DFT results

Calculations on InAlP2 in I-42d with r2SCAN+rVV10 yield a volume of 22.7 Å³/atom. With rev-vdW-DF2, we obtain for ruthenium dibromide (RuBr₂) in P3̄m1, #164 a volume of 22.9 Å³/atom. With r²SCAN, we obtain for the lanthanum yttrium oxide La₂Y₂O₅ in R3̄m, #166 a volume of 15.2 Å³/atom. Calculations on In(TeO₃)F in P2₁/c, #14 with r²SCAN yield a volume of 14.8 Å³/atom. Experiment gives In(TeO3)F (P21/c) a volume of 14.35 Å³/atom (293 K, diffraction). With r²SCAN, we obtain for Sm3NbO7 in P21/c a volume of 14.7 Å³/atom. With HSEsol, we obtain for Pb5Cu2Se6 in R-3m a volume of 25.3 Å³/atom. With r²SCAN, we obtain for the lithium tungsten nitride LiWN₂ in P6₃/mmc, #194 a volume of 9.6 Å³/atom. Calculations on indium sesquiselenide (In₂Se₃) in Pc, #7 with r²SCAN yield a volume of 27.4 Å³/atom. Measurements on In2Se3 (R-3m) find a volume of 27.85 Å³/atom (diffraction). With r²SCAN, we obtain for the Gd-Mn-Ni-Cu compound GdMnNiCu₃ in Amm2, #38 a volume of 14.9 Å³/atom. With r2SCAN+U, we obtain for karrooite (magnesium dititanate) (ISPIN = 1) a volume of 11.4 Å³/atom. In experiments on MgTi2O5 (Cmcm), the volume is 11.37 Å³/atom (diffraction). Calculations on Bi₂Ge₃Te₆ in Cm, #8 with r2SCAN+rVV10 yield a volume of 30.5 Å³/atom. As measured, Bi2Ge3Te6 (R3m) has a volume of 28.37 Å³/atom (diffraction). With r²SCAN, we obtain for LiBa₂C₃F in P4/mbm, #127 a volume of 17.3 Å³/atom.